Calculated properties

| Formula | Space group | Case | Functional | Remark | Result | observed |
|---|---|---|---|---|---|---|
| Zr8C3N2 (1 1 0) | C2/m | 5.6 Å thin film | r2SCAN meta-GGA | - | density of electronic states g(E) within roughly 0.2 eV on either side of the Fermi level 0.882 states/eV per atom | - |
| V8Pt | I4/mmm | - | r2SCAN meta-GGA | - | V/N 13.4 A^3/atom | - |
| CaPtAuAl2 | P4/nmm | neutral Au on the Ca site, 30-atom supercell, referenced to the pure elements | r2SCAN meta-GGA | - | E_f 2.67 eV | - |
| phosphonium bromide (PH4Br) | P4/nmm | 2D sheet, 2-layer stack | rev-vdW-DF2 | - | ionization potential (IP) 7.08 eV | - |
| MoAl4 (1 0 0) | I4/m | 13.1 Å thin film | TM | - | work function φ 4.60 eV | - |
| beta-magnesium silicide (3 1 1) | - | 17.2 Å thin film | HSE06 hybrid DFT | - | theoretical Eg^dir 0.375 eV | bulk Mg2Si (Fm-3m): smallest direct gap 2.17 eV (roughly, at 77 K, by reflectivity) |
| PdNi4 | - | (110) thin film, roughly 8 Å in thickness, a {210} face of the cubic parent, outermost nickel substituted with platinum | HSEsol | - | theoretical VBM–CBM gap 0.00 eV | - |
| Ta4Nb4Pb | Imm2 | - | SevenNet-0 (machine-learned potential) | - | transverse wave speed cT in a polycrystalline solid 1.224 km/s; Debye temperature derived from elastic moduli 156.1 K | - |
| rock-salt lead selenide | Fm-3m | Gd-on-Pb substitution, 1 in every 16 substituted | HSE06 hybrid DFT | doubtful: the k-mesh, or the interpolation on it, may be too coarse | total spin magnetic moment of the cell 7 Bohr magnetons | - |
| Fe3Si4 (0 1 0) | C2/m | 9.0 Å thin film | r2SCAN meta-GGA | - | density of electronic states g(E) within roughly 0.2 eV on either side of the Fermi level 0.504 states/eV per atom; spin polarization near EF -26.34 %; maximum local spin moment 2.497 Bohr magnetons | - |
| Ba2As | Pnma | neutral Ba vacancy (10-fold site), simulation box of 24 atoms | r2SCAN+SOC | - | density of electronic states g(E) within roughly 0.4 eV on either side of the Fermi level 0.736 states/eV per atom | - |
| In2SeS | - | sheet | vdW-DF-C09 | - | ionization potential (IP) 6.31 eV | - |
| Pd8AuZn2 | Immm | Ni-on-Zn substitution, 1 in every 6 substituted | r2SCAN meta-GGA | - | density of electronic states g(E) within roughly 0.4 eV on either side of the Fermi level 0.905 states/eV per atom; spin polarization near EF -15.46 %; total spin magnetic moment of the cell 3.325 Bohr magnetons; maximum local spin moment 1.214 Bohr magnetons | - |
| PbGe2F6 (0 1 0) | C2/m | 10.4 Å thin film | OFR2 | - | ionization potential (IP) 5.93 eV | - |
| Cs2In2As2O | C2/m | - | DFT-LDA | - | me* 0.15 mₑ | - |
| Ta4NbIr5 | P4/mmm | (110) surface, 8.1 Å film | r2SCAN+SOC | - | work function φ 4.66 eV | - |
| BaPdO3 (0 1 0) | C2/m | 5.6 Å thin film | DFT (PBEsol) | - | surface energy 0.68 J/m^2 | - |
| NbTi2C3 (10-10) | P-3m1 | 5.3 Å thin film | rev-vdW-DF2 | - | work function φ 4.12 eV | - |
| Ta4W5 (1 0 1) | I4/mmm | 9.1 Å thin film | r2SCAN+SOC | - | work function φ 3.98 eV | - |
| TiAgAl2 | I-4m2 | - | DFT (PBEsol) | - | density of electronic states g(E) within roughly 0.4 eV on either side of the Fermi level 0.792 states/eV per atom | - |
| SrCa2Au3 (1 1 0) | P4/mmm | 12.9 Å thin film | r2SCAN+SOC | - | work function φ 2.76 eV | - |
| ordered Mg0.5Hg0.5Se (1 0 0) | Pna21 | 11.1 Å thin film | r2SCAN meta-GGA | - | surface energy 0.31 J/m^2 | - |
| 1T-zirconium ditelluride | - | Cu-on-Zr substitution, 1 in every 9 substituted | r2SCAN+rVV10 | doubtful: it includes the strain energy of another functional's geometry | substitution energy E_sub 4.34 eV | - |
| MgBi2Te4 | R-3m | 2D sheet, thickness 1 layer | HSE06+D3 | - | energy of cleavage 0.23 J/m^2 | - |